{"compound": "monoclinic CaLaFeVO6", "space_group": "Pc", "method": "r2SCAN", "volume [Å^3/atom]": 11.4}
{"compound": "ScTa3N4", "space_group": "Pm-3m", "method": "r2SCAN", "volume [Å^3/atom]": 10.7}
{"compound": "tetragonal Ga4SnSb2Se", "space_group": "I-42m", "method": "HSEsol", "volume [Å^3/atom]": 27.1}
{"compound": "hexagonal potassium niobium sulfide KNb3S6", "space_group": "P-6m2", "method": "r2SCAN", "volume [Å^3/atom]": 20.2}
{"compound": "hexagonal Hf2NiAsP", "space_group": "P63/mmc", "method": "r2SCAN", "volume [Å^3/atom]": 16.2}
{"compound": "tetragonal CuHg2BS4", "space_group": "I-42m", "method": "r2SCAN+rVV10", "volume [Å^3/atom]": 19.2}
{"compound": "calcite-type GaBO3", "system": "ISPIN = 1", "method": "HSE06", "volume [Å^3/atom]": 8.6, "experiment": "GaBO3 (R-3c): volume 8.53 Å³/atom (100 K, diffraction)"}
{"compound": "orthorhombic sodium arsenide NaAs", "space_group": "P212121", "method": "r2SCAN", "volume [Å^3/atom]": 24.1}
{"compound": "orthorhombic Mg2GaPN4", "space_group": "Pmn21", "method": "r2SCAN+rVV10", "volume [Å^3/atom]": 10.9}
{"compound": "triclinic Fe2B2O5", "space_group": "P-1", "method": "HSE06", "volume [Å^3/atom]": 10.1}
{"compound": "orthorhombic In5SnSb3Te", "space_group": "C2221", "method": "r2SCAN+rVV10", "volume [Å^3/atom]": 35.2}
{"compound": "monoclinic Tl2ZrSeS2", "space_group": "P21/m", "method": "HSE06+D3", "volume [Å^3/atom]": 25.1}